{"formula": "Ba2AgSb", "sg": "Fm-3m, no. 225", "case": "+1% biaxial strain in the (110) plane, other dimensions held", "xc": "PBE", "remark": "without LO-TO splitting", "ω_max(Γ) [cm⁻¹]": 85}
{"formula": "Hf3TaNb2C6", "sg": "P-3m1", "xc": "PET-MAD-S 1.6 (machine-learned potential)", "remark": "without LO-TO splitting", "ω_max(Γ) [cm⁻¹]": 692}
{"formula": "Al2B2N2AsP", "sg": "P-6m2, no. 187", "case": "+1.2% shear strain between [11-20] and [0001]", "xc": "PBE+D3(BJ)", "remark": "without LO-TO splitting", "ω_max(Γ) [cm⁻¹]": 1011}
{"formula": "CuAu-ordered Ga0.5Al0.5As", "sg": "P-4m2, no. 115", "case": "-1% uniaxial strain along [001]", "xc": "LDA", "remark": "without LO-TO splitting", "ω_max(Γ) [cm⁻¹]": 374}
{"formula": "ordered AlP0.6As0.4", "sg": "R3m, no. 160", "xc": "SevenNet-l3i5 (machine-learned potential)", "remark": "without LO-TO splitting", "ω_max(Γ) [cm⁻¹]": 425}
{"formula": "cuprite Cu2O", "case": "+1.5% uniaxial strain along [001], other dimensions held", "xc": "PBE+D3(BJ)", "remark": "without LO-TO splitting", "ω_max(Γ) [cm⁻¹]": 632, "experiment": "unstrained Cu2O (Pn-3m): highest zone-centre phonon 79 meV, or 637 cm⁻¹ (Γ4- (Γ15-) mode)"}
{"formula": "SnSi2O6", "sg": "C2, no. 5", "case": "+3% uniaxial strain along [100]", "xc": "PET-MAD-S 1.6 (machine-learned potential)", "remark": "without LO-TO splitting", "ω_max(Γ) [cm⁻¹]": 1063}
{"formula": "Cd2SSe", "sg": "R-3m", "xc": "vdW-DF", "remark": "without LO-TO splitting", "ω_max(Γ) [cm⁻¹]": 197}
{"formula": "ordered Si0.5Ge0.25Sn0.25", "sg": "Pmm2, no. 25", "case": "+3% biaxial strain in the (001) plane", "xc": "LDA", "remark": "without LO-TO splitting", "ω_max(Γ) [cm⁻¹]": 426}
{"formula": "Zr4GeO10", "sg": "R-3m, no. 166", "xc": "rigid-ion Morse (force field)", "remark": "without LO-TO splitting", "ω_max(Γ) [cm⁻¹]": 778}
{"formula": "InGa5P3As3", "sg": "Pm", "xc": "MACE-MPA-0+D3(BJ) (machine-learned potential)", "remark": "without LO-TO splitting", "ω_max(Γ) [cm⁻¹]": 364}
{"formula": "In4Al2P3Sb3", "sg": "P3m1, no. 156", "xc": "PET-OMat-S (machine-learned potential)", "remark": "without LO-TO splitting", "ω_max(Γ) [cm⁻¹]": 418}
{"formula": "TiPb2O6", "sg": "C222", "xc": "SevenNet-l3i5 (machine-learned potential)", "remark": "without LO-TO splitting", "ω_max(Γ) [cm⁻¹]": 812}
{"formula": "Hg3PO4I", "sg": "P213, no. 198", "xc": "SevenNet-0+D3(BJ) (machine-learned potential)", "remark": "without LO-TO splitting", "ω_max(Γ) [cm⁻¹]": 881}
{"formula": "ordered GaSe0.5S0.5", "sg": "R3m, no. 160", "xc": "LDA", "remark": "without LO-TO splitting", "ω_max(Γ) [cm⁻¹]": 346, "experiment": "GaSe0.5S0.5 (alloy, layered hexagonal, P63/mmc): highest zone-centre phonon 340 cm⁻¹ (Raman spectroscopy)"}
{"formula": "In2Al3PAs4", "sg": "Cm", "xc": "MACE-MPA-0 (machine-learned potential)", "remark": "without LO-TO splitting", "ω_max(Γ) [cm⁻¹]": 404}